Compound & Space group & System & Method & Remark & Result & lab value \\
\hline
GeTiO3 & Amm2 & - & PBE0 & - & calculated band gap 3.7 eV & - \\
Tl & P63/mmc & biaxial ε∥ = -0.5%, (0001) plane & PET-OMAD-S (machine-learned potential) & - & lowest optical phonon at the zone centre (negative if imaginary) 25.58 cm⁻¹ & - \\
PtCo3Si4 & Amm2 & - & MACE-MPA-0 (machine-learned potential) & - & shear modulus (Hill average) 65.53 GPa; Young's modulus (Hill average) 173.6 GPa; Poisson's ratio (Hill average) 0.325; longitudinal speed of sound in a polycrystal 5.489 km/s; transverse speed of sound in a polycrystal 2.797 km/s; elastic Debye temperature 407.6 K & - \\
marcasite FeS2 & Pnnm & - & PET-OMat-S (machine-learned potential) & - & volume 14 Å³/atom & volume = 13.61 Å³/atom (diffraction) \\
SnGe2SiO8 & Pmmm & +0.75% biaxial strain in the (001) plane & DFT (PBE) & - & longest distance from O to its first shell of neighbours 2.003 Å; strain normal to the (001) plane -0.173 % & - \\
NbP & P63/mmc & relaxed from the NiAs structure type & PET-OMAD-S (machine-learned potential) & - & volume 16 Å³/atom & - \\
ordered GaSe0.5S0.5 & - & nanosheet, isotropic in-plane strain of +4.5% & DFT (PBE) & doubtful & ionization energy 5.7 eV & - \\
AuFeOS & R3m & - & rev-vdW-DF2 & - & calculated band gap 0.0 eV & - \\
Ta3WSe8 & Cmmm & - & DFT (PBEsol) & - & energy of formation -0.5 eV/atom & - \\
YScInN3 & P3m1 & - & DFT (PBE) & - & lowest optical phonon at the zone centre (negative if imaginary) 98.23 cm⁻¹; mean electronic relative permittivity 9.346 & - \\
Sr2ZrTiO6 & Pmm2 & - & DFT (PBE) & - & density 5.080 g/cm³; mean distance to the nearest neighbour 2.135 Å; lattice constant a 4.077 Å; lattice constant b 5.728 Å; lattice constant c 5.743 Å; mean distance from the Sr site to its first shell of neighbours 2.775 Å & - \\
LiAu2 & P-3m1 & +3.6% (0001) biaxial strain, out-of-plane dimension fixed & DFT (PBEsol) & - & lowest optical phonon at the zone centre (negative if imaginary) 36.52 cm⁻¹ & - \\
ScAl3N4 & P3m1 & at 8 GPa & DFT (PBEsol) & - & lattice constant a 3.159 Å; lattice constant c 10.09 Å; density 3.463 g/cm³; mean distance to the nearest neighbour 1.892 Å; shortest distance from Al to its first shell of neighbours 1.864 Å; longest distance from Al to its first shell of neighbours 1.903 Å & - \\
Mo4AlC3 & P63/mmc & - & r2SCAN meta-GGA & - & volume 12 Å³/atom & - \\
HgPCl & R3m & - & PBE+D3(BJ) & - & density 5.414 g/cm³; mean distance to the nearest neighbour 2.270 Å; lattice constant a 4.402 Å; lattice constant c 14.64 Å; mean distance from the Cl site to its first shell of neighbours 2.127 Å & - \\
TaMoN2 & P-3m1 & - & BLYP & - & volume 11 Å³/atom & - \\
LiBiF4 & R-3m & - & DFT-LDA & without LO-TO splitting & top optical phonon 458 cm-1 & - \\
NiS & Fm-3m & biaxial ε∥ = -0.5%, (001) plane & DFT (PBEsol) & - & calculated band gap 0.0 eV & unstrained NiS (hexagonal NiAs-type, low-temperature phase, P63/mmc): band gap = 0.15 eV (single crystal, optical reflectivity) \\
InTe & Fm-3m & -2% axial strain in the [001] direction & DFT (PBE) & without LO-TO splitting & top optical phonon 100 cm-1 & - \\
TaBiV2O10 & Pm & on the lattice of TaNbV2O10 & HSE06 hybrid DFT & - & calculated band gap 1.3 eV & - \\
TiSiO4 & P21 & - & rSCAN & doubtful & mean electron mass 2.98 m_e & - \\
Ba3RhTaO7 & I4mm & - & DFT (PBEsol) & doubtful & density of states within about 0.4 eV of the Fermi level 0.198 states/eV per atom & - \\
Ag2InGaSe4 & I-4 & - & HSE06@PBE & - & calculated band gap 1.0 eV & AgGa0.5In0.5Se2 (alloy, I-42d): band gap = 1.4 eV (optical transmission edge) \\
IrCo4Si10 & I4/mmm & - & GFN1-xTB (tight binding) & - & bulk modulus 167 GPa & - \\
Mg2PbSi & P63/mmc & - & DFT (PBEsol) & - & lowest optical phonon at the zone centre (negative if imaginary) -108.0 cm⁻¹ & - \\
In5AlP6 & Pm & - & SevenNet-0 (machine-learned potential) & - & energy of formation -0.3 eV/atom & - \\
BaTiO3 & Amm2 & - & rev-vdW-DF2 & - & calculated band gap 2.2 eV & BaTiO3 (tetragonal, P4mm): band gap = 3.3 eV \\
Li3La & P4/mmm & - & SCAN & - & calculated band gap 0.0 eV & - \\
Zr2V3W4Mo & Cmm2 & - & MACE-MPA-0 (machine-learned potential) & - & volume 16 Å³/atom & - \\
Y2HfZrO7 & Cm & keeping the Y2HfTiO7 lattice & r2SCAN meta-GGA & doubtful & mean electron mass 1.89 m_e & - \\
Pb2TiSnO6 & I4mm & - & DFT (PBE) & - & calculated smallest direct gap 2.173 eV & - \\
Cs2SnBr6 & Fm-3m & - & HSEsol & - & calculated band gap 2.4 eV & - \\